Calculated properties

CoCu2NPd (space group P4/mmm); PET-OMat-S (machine-learned potential); min. optical phonon freq. at Γ (imag. as negative) 117.8 cm-1
CdInPS (space group R3m); PET-OMAD-S (machine-learned potential); elastic modulus C44 20.79 GPa; Poisson's ratio (Voigt–Reuss–Hill average) 0.320; polycrystalline P-wave velocity 4.414 km/s; transverse elastic wave velocity in the polycrystal 2.271 km/s; Debye temperature (elastic) 258.6 K
ZnCd2Al2Te6 (space group P1); r²SCAN; heat of formation -0.5 eV per atom
manganese fluorotitanate (space group Fm-3m), uniaxial strain ∥ [111]: -2%; PBEsol+U; magnetization M 0.6 μ_B/atom
ordered CdS0.6Te0.4 (space group I-4m2); GGA-PBEsol; cell volume per atom 28 A^3/atom
SSe2Zn3 (space group Cmc2_1); SOGGA11; calculated bandgap 2.0 eV
CoIr5 (space group P4/mmm); MACE-MPA-0 (machine-learned potential); cell volume per atom 14 A^3/atom
zinc metavanadate (space group C2), +1.5% (100) biaxial strain, out-of-plane dimension fixed; HSE06; calculated minimum direct band gap 4.168 eV [observed: unstrained ZnV2O6 (C2/m): smallest direct gap = 2.6 eV (powder, diffuse reflectance)]
sodium hexafluorobismuthate (space group P312); GGA-PBEsol (remark: doubtful); length of lattice vector a 5.368 Å
caesium hexafluoroosmate(V) (space group R-3), uniaxial strain ∥ [1-100]: -1.5%; HSE06; magnetization M 0.4 μ_B/atom
AuLaY4 (space group P4/mmm); GGA-PBEsol; min. optical phonon freq. at Γ (imag. as negative) 49.05 cm-1; ρ_ph(300 K) in the ab plane 67.19 μΩ-cm; phonon-limited resistivity along the c axis at 300 K 96.89 μΩ-cm; electron-phonon coupling constant λ 0.663; electronic mean free path at T = 300 K 1.955 nm
LaRbSe2 (space group R-3m); GGA-PBEsol; length of lattice vector a 4.411 Å; lattice parameter c 23.53 Å; mass density 4.804 g cm⁻³; average nearest-neighbor distance 3.115 Å [observed: a = 4.431, c = 23.71 Å (153 K, diffraction)]